First-principles data

In2GaP3 (I-4m2, no. 119), (100)-oriented surface, 8.1 Å slab by HSE06@PBE => calculated lowest direct band-gap energy E_dir 2.033 eV
KRbSr2Cl6 (Cmmm) by DFT (LDA) (remark: doubtful: it includes the strain energy of another functional's geometry) => ΔE_f -2.42 eV per atom
ordered Zr0.5Ti0.5Si (Pmn2_1, no. 31), (100)-oriented surface, 3.7 Å slab by DFT (PBE) => mean nearest-neighbour distance 2.523 Å, vertical distance between the film's topmost and bottommost nuclei 2.107 Å, shortest nearest-neighbor distance 2.407 Å
ordered CdS0.2Te0.8 (R3m, no. 160) by DFT (PBE) => lattice constant a 4.593 Å, c 56.23 Å, crystallographic density D_x 5.355 g/cm3, mean nearest-neighbour distance 2.777 Å, shortest nearest-neighbor distance 2.570 Å
ZrNbO4 (P-4m2, no. 115) by RPBE => V/N 11.5 Å^3/atom
1T-vanadium ditelluride, ultrathin sheet, 2 ML by DFT (LDA) (remark: doubtful) => work function φ 4.92 eV; vs experimental value: VTe2 (P-3m1): work function = 4.7 eV (film, 1 layer, (001) face, 300 K, synchrotron photoemission)
Ta2O5 (tantalum pentoxide) (Pmmn, no. 59), (010)-oriented surface, 19.5 Å slab by PET-OMAD-S (machine-learned potential) => specific surface energy 0.76 J/m2
InGa2P2As (Imm2, no. 44) by DFT (PBE) => effective mass of electrons 0.04 m_e